Within HSE12s, NbHf2TiC4 in P2/m, No. 10 is found to have a N(E) within ~0.4 eV of E_F of 0.183 states/eV per atom. Within r2SCAN, In4Ag5 in P-1, No. 2 is found to have an average volume per atom of 20 Å³/atom. Within HSE06, a Hg substitutional on Zn (site 3 of 6) in Zn6SeTe5 in Cm, No. 8 (1 in every 18 substituted) (remark: doubtful: it includes the strain energy of another functional's geometry) is found to have a substitutional energy of 0.9 eV. Ge substituting for Al in Ag7Al in P4/mmm (1 in 4) was studied in PBEsol (remark: doubtful), where its substitutional energy equals 0.7 eV. Within HSE06, Bi8PbInAl2Sr4 in Pmm2, No. 25 is found to have a calculated bandgap energy of 0.0 eV. Within HSEsol, the (100) surface of CuTaTi in P4/nmm, No. 129 (9.5 Å thick) is found to have a calculated bandgap energy of 0.0 eV. Within HSE06, the (0001) surface of Sn4Cu2Au in R-3m, No. 166 (8.9 Å thick) is found to have a N(E) within ~0.2 eV of E_F of 0.357 states/eV per atom. A neutral Pt antisite on the Pd site (next to 2 Ag, 8 Pd and 2 Pt) in AgPd6Pt in P4/mmm, No. 123 (relative to the pure elements, supercell of 32 atoms) was studied in HSE06 (remark: doubtful: it includes the strain energy of another functional's geometry), where its formation enthalpy equals 0.0 eV. CuCo2Ti3 in P-3m1, No. 164 was studied in PBEsol, where its total magnetic moment per atom equals 0.1 μB/atom. Al5NiPt4 in Cmmm, No. 65 was studied in r2SCAN+rVV10, where its N(E) within ~0.4 eV of E_F equals 0.355 states/eV per atom. Within r2SCAN, Ag4AuPd in C2/m, No. 12 is found to have an average volume per atom of 17 Å³/atom. Within r2SCAN, the (010) surface of SnZnBa2 in P2_1/m, No. 11 (14.4 Å thick) is found to have an electron affinity of 2.5 eV. A Ni substitutional on Co (site 2 of 3) in Al4Co5Ge in P4/mmm, No. 123 (1 in every 20 substituted) was studied in MACE-MPA-0 (machine-learned potential), where its substitutional energy equals 0.0 eV. Within r2SCAN+SOC, a Hf substitutional on U in ReUB3 in P6_3/mmc, No. 194 (1 in every 6 substituted) (remark: doubtful: it includes the strain energy of another functional's geometry) is found to have a substitutional energy of 0.3 eV. A Rh substitutional on Co in AlCoIrMg in F-43m, No. 216 (1 in every 8 substituted) was studied in r2SCAN, where its lattice constant a equals 5.959 Å, its doped-site bond distance d_avg, averaged over the 8 nearest neighbours equals 2.600 Å and its relative change in mean atomic volume equals 0.732 %. The (010) surface of Pd2Sr3As3 in Cmcm, No. 63 (11.2 Å thick) was studied in PBEsol, where its surface energy γ equals 0.6 J/m^2. Within r2SCAN, an Au substitutional on Pd in Al2CuPd in Fm-3m, No. 225 (1 in every 8 substituted) is found to have a N(E) within ~0.4 eV of E_F of 0.194 states/eV per atom. A Se substitutional on As in In2AgAsS2 in I-4m2, No. 119 (1 in every 5 substituted) was studied in SevenNet-l3i5 (machine-learned potential), where its substitutional energy equals -0.4 eV. Sb substituting for Te in ZrOTe in P4/nmm (1 in 8) was studied in PBEsol, where its calculated highest occupied to lowest unoccupied eigenvalue gap equals 0.000 eV. Within HSE06, ordered MgZr0.5Ti0.5Ni2Bi2 in I-4, No. 82 is found to have an energy relative to the composition-weighted average of MgZrNi2Bi2 and MgTiNi2Bi2 in their I-42d forms of 3.382 meV/atom. infinite-layer NiLaO2 was studied in PBEsol, where its N(E) within ~0.4 eV of E_F equals 0.238 states/eV per atom and its maximum atom-resolved spin moment equals 0.588 Bohr magnetons. TcKRb2O4 in I-4, No. 82 was studied in SevenNet-l3i5 (machine-learned potential), where its formation energy equals -1.6 eV per atom. Within r2SCAN, PtRhRu3 in P3m1, No. 156 is found to have a formation energy of 0.0 eV per atom. The (100) surface of Ga2PdLaSi in Imm2, No. 44 (4.2 Å thick) was studied in r2SCAN+SOC, where its N(E) within ~0.2 eV of E_F equals 0.508 states/eV per atom. α-WB in I41/amd was studied in PBEsol, where its average volume per atom equals 10 Å³/atom. In the lab, it shows a volume of 10.27 Å³/atom (diffraction). The (001) surface of AuSr2 in Pnnm, No. 58 (9.0 Å thick) was studied in r2SCAN, where its WF equals 2.6 eV. A neutral O vacancy (site 2 of 4) in CuInW2O8 in P2 (24-atom cell) was studied in HSE12, where its calculated largest E_g near the Fermi energy equals 1.984 eV and its calculated highest occupied to lowest unoccupied eigenvalue gap equals 1.984 eV. GaCu2Nb in P4/mmm, No. 123 was studied in r2SCAN, where its N(E) within ~0.4 eV of E_F equals 0.492 states/eV per atom. The (100) surface of Pb2CsCl5 in Immm, No. 71 (4.3 Å thick) was studied in r2SCAN+rVV10, where its surface energy γ equals 0.2 J/m^2. The (11-20) surface of ordered Mg0.5Hg0.25Zn0.25Te in P3m1, No. 156 (11.2 Å thick) was studied in HSEsol, where its calculated lowest direct bandgap equals 2.120 eV. Within PBEsol, a neutral As antisite on the Sb site in Ga3As2Sb in P-4m2, No. 115 (relative to the pure elements, supercell of 24 atoms) is found to have a formation enthalpy of -0.5 eV. Within PBEsol, a neutral Mn-on-Ti antisite in TiMnCoSn in F-43m (32-atom cell, from the pure elements) is found to have a formation enthalpy of 1.5 eV.